Computed values

According to GGA-PBE, PrLa3MnPt in I-4m2, No. 119 has an energy of formation of -0.29 eV per atom.

According to GGA-PBEsol, Pd3Cu in I4/mmm has a density of states within about 0.2 eV of the Fermi level of 1.283 states/eV per atom, a mean Fermi velocity of 2.407 10⁵ m/s, a shear modulus (Hill average) of 56.86 GPa, a Young's modulus (Hill average) of 155.4 GPa, an elastic constant C11 of 232.2 GPa and an elastic constant C12 of 184.2 GPa.

At the GGA-PBEsol level, K2ScCuI6 in Fm-3m, No. 225 shows a density of 4.365 g/cm³, a mean distance to the nearest neighbour of 3.038 Å, a lattice constant a of 11.30 Å and a mean distance from the Sc site to its 6 nearest neighbours of 2.860 Å.

According to SevenNet-0 (machine-learned potential), ordered W0.6Mo0.4Si2 in C2/m, No. 12 has a volume of 13.7 Å³ per atom.

At the r²SCAN level, a 2D form of HfSnTe4 (remark: doubtful) shows a density of states within about 0.2 eV of the Fermi level of 0.264 states/eV per atom.

At the SevenNet-0 (machine-learned potential) level, Pb2FeNbO6 in P4/mmm, No. 123 (under biaxial strain of +0.5% in the (100) plane) shows an energy relative to the unstrained cell of 0.549 meV/atom and a mean in-plane stress, positive in tension of 1.315 GPa.

At the MACE-MPA-0+D3(BJ) (machine-learned potential) level, In2Ga2SSe3 in P3m1 (remark: without LO-TO splitting) shows a top optical phonon of 291 cm⁻¹.

According to MACE-MPA-0 (machine-learned potential), SrCaHfRuO6 in I-4, No. 82 has an energy of formation of -2.72 eV per atom.

At the PET-OMat-S (machine-learned potential) level, ordered HgS0.5Se0.5 in P3m1, No. 156 (under biaxial strain of -0.75% in the (0001) plane) shows a lowest optical phonon at the zone centre (negative if imaginary) of 23.72 cm⁻¹.

At the LAK level, TiTaVN3 in Imm2, No. 44 shows a volume of 10.0 Å³ per atom.

At the r2SCAN+rVV10 level, InScSe3 in P63/mmc, No. 194 shows a mean electron mass of 0.10 electron masses.

According to mBJ, ordered Mg0.5Cd0.5S in P3m1, No. 156 has a calculated smallest direct gap of 3.515 eV.

At the PET-OMAD-S (machine-learned potential) level, paraelectric LiNbO3 in R-3c (+1.5% biaxial strain in the (0001) plane) shows an energy relative to the unstrained cell of 3.696 meV/atom and a mean in-plane stress, positive in tension of 3.651 GPa.

According to PW91, Zr5TaC4 in P3m1, No. 156 (P = 4.5 GPa) has a volume of 15.0 Å³ per atom.

At the GGA-PBEsol level, SbGa2AlN4 in Pm shows a mean distance from the Sb site to its 4 nearest neighbours of 2.243 Å.

At the r²SCAN level, ordered Na0.5Li0.5S in P63/mmc, No. 194 shows a lattice constant a of 4.307 Å, a lattice constant c of 9.601 Å, a density of 2.025 g/cm³ and a mean distance to the nearest neighbour of 2.471 Å.

At the PBE+D3(BJ) level, W3MoS8 in P-6m2 shows a density of 7.204 g/cm³, a mean distance to the nearest neighbour of 2.406 Å, a lattice constant a of 3.152 Å, a lattice constant c of 24.22 Å and a mean distance from the Mo site to its 6 nearest neighbours of 2.400 Å.

At the GGA-PBEsol level, Si4C3Ge in P63mc, No. 186 (-3% axial strain in the [0001] direction) shows an energy relative to the unstrained cell of 14.80 meV/atom and a uniaxial stress, positive in tension of -12.53 GPa.

At the GGA-PBE level, ScPb2SbO6 in Imm2, No. 44 shows a volume of 13.9 Å³ per atom.

At the GGA-PBEsol level, HfNi2Si2 in I4/mmm, No. 139 (+2% axial strain in the [001] direction) shows a density of states within about 0.2 eV of the Fermi level of 0.563 states/eV per atom, an energy relative to the unstrained cell of 2.661 meV/atom and a uniaxial stress, positive in tension of 3.446 GPa.

According to GGA-PBE, ordered Ba0.5Ca0.5HfO3 in P4/mmm, No. 123 (in the unit cell of BaPbHf2O6) has a calculated smallest direct gap of 4.089 eV.

At the LDA level, LiSbSe2 in Cm (+3% biaxial strain in the (001) plane) (remark: doubtful: the gap is so narrow that the bands may be crossed or inverted) shows a calculated band gap of 0.08 eV.

At the LAK level, TaSiC2 in P3m1 shows a density of states within about 0.2 eV of the Fermi level of 0.237 states/eV per atom.

According to MACE-MPA-0 (machine-learned potential), simple cubic tin has a volume of 29.2 Å³ per atom. In experiments on Sn (I41/amd), the volume is 27.05 Å³/atom (diffraction).

At the SevenNet-0 (machine-learned potential) level, a 2D form of ScSbSe2Te shows a lowest optical phonon at the zone centre (negative if imaginary) of 27.05 cm⁻¹.

At the MACE-MPA-0 (machine-learned potential) level, bromellite (beryllium oxide) (under biaxial strain of +1.6% in the (10-10) plane) shows a volume of 7.2 Å³ per atom. As measured, unstrained BeO (P63mc) has a volume of 6.90 Å³/atom (diffraction).

At the LDA level, Rh2Cu in I4/mcm, No. 140 (under biaxial strain of +1% in the (100) plane) shows a density of states within about 0.2 eV of the Fermi level of 1.783 states/eV per atom, a spin polarisation near the Fermi level of 2.81 % and a largest spin moment on one atom of 0.621 μB.

At the GGA-PBEsol level, Hg3SeTe2 in P-3m1, No. 164 (remark: without LO-TO splitting) shows a top optical phonon of 116 cm⁻¹.

According to GGA-PBEsol, Sc2AgSiN4 in P-6m2, No. 187 has a density of 4.785 g/cm³, a mean distance to the nearest neighbour of 1.961 Å, a lattice constant a of 3.536 Å, a lattice constant c of 9.036 Å and a mean distance from the Si site to its 5 nearest neighbours of 1.943 Å.

According to MACE-MPA-0 (machine-learned potential), half-Heusler ZrCoBi (-1.5% axial strain in the [001] direction) has a lowest optical phonon at the zone centre (negative if imaginary) of 181.2 cm⁻¹.

According to r²SCAN, ordered Sn0.4375Si0.5625 in P3m1, No. 156 (in the unit cell of Ge7Si9) has a density of states within about 0.4 eV of the Fermi level of 0.178 states/eV per atom.

At the PET-MAD-S 1.6 (machine-learned potential) level, Sn3GeSi2N8 in Pm shows an energy of formation of -0.26 eV per atom.